Calculated properties

With vdW-DF-C09, we obtain for PtGe (F-43m, no. 216) (at a pressure of 4 GPa) a volume of 21.0 Å³/atom. When PtGe (Pnma) at ambient pressure is measured, the volume is 16.08 Å³/atom (diffraction).

With DFT-PBEsol, we obtain for B$_{2}$AsPO$_{8}$ (I-4, no. 82) a volume of 11.1 Å³/atom.

Calculations on Au$_{2}$In (P6$_{3}$/mmc, no. 194) with DFT (r2SCAN) yield a volume of 19.1 Å³/atom.

With Stillinger-Weber (force field), we obtain for ordered Cd$_{0.2}$Zn$_{0.8}$S (R3m, no. 160) (+1.2% equibiaxial strain in (0001)) a volume of 21.0 Å³/atom.

Calculations on Ti$_{2}$Ta$_{2}$Ni$_{2}$B (I-4m2, no. 119) with DFT-PBE yield a volume of 14.1 Å³/atom.

Calculations on MgZnO2 (Cm) (-0.75% uniaxial strain along [100]) with rigid-ion Morse (force field) yield a volume of 11.8 Å³/atom.

Calculations on NiAl$_{6}$ (Cmcm, no. 63) with EAM (force field) yield a volume of 16.8 Å³/atom.

Calculations on ordered In$_{0.75}$Ga$_{0.25}$N (Pm, no. 6) (+1.5% equibiaxial strain in (001)) with DFT (LDA) yield a volume of 14.2 Å³/atom.